Crystal & Symmetry & System & Functional & Remark & Result & measured \\
\hline
Mo4Se5Te3 & Pm & - & PBE+D3(BJ) & - & volume 21.5 Å³ per atom & - \\
RbPbI2Br & #123 & at 3 GPa & DFT-PBE & - & hole mass (harmonic mean over directions) 0.090 m_e & - \\
1T-TaS2 & P-3m1 & - & optB88-vdW & without LO-TO splitting & top optical phonon 364 cm⁻¹ & TaS2 (2H, P63/mmc): highest zone-centre phonon 400 cm⁻¹ (Raman spectroscopy) \\
orthorhombic barium iodide & #62 & +2.25% uniaxial deformation along [100], cell otherwise fixed & DFT-PBE & without LO-TO splitting & top optical phonon 97 cm⁻¹ & - \\
Au2Bi & #227 & - & PBE+D3(BJ) & - & density of states within about 0.2 eV of the Fermi level 0.231 states/eV per atom & - \\
In5PAs3Sb & #160 & - & GFN1-xTB (tight binding) & - & volume 28.9 Å³ per atom & - \\
MoVN2 & #187 & - & PET-MAD-S 1.6 (machine-learned potential) & - & volume 9.3 Å³ per atom & - \\
Sc2GaAlO6 & #146 & - & DFT (LDA) & - & mean electron mass 0.75 electron masses & - \\
YSc6InN8 & #12 & (001) plane strained biaxially by +1.5% & DFT-PBEsol & - & mean electron mass 0.25 electron masses & - \\
SnWSe5 & #107 & - & DFT-PBE & doubtful: it includes the strain energy of another functional's geometry & energy of formation 0.13 eV per atom & - \\
WTeSe & - & freestanding sheet & DFT-PBEsol & without LO-TO splitting & top optical phonon 285 cm⁻¹ & - \\
CdMgSSe & #156 & - & DFT-PBE & - & mean electron mass 0.16 electron masses & - \\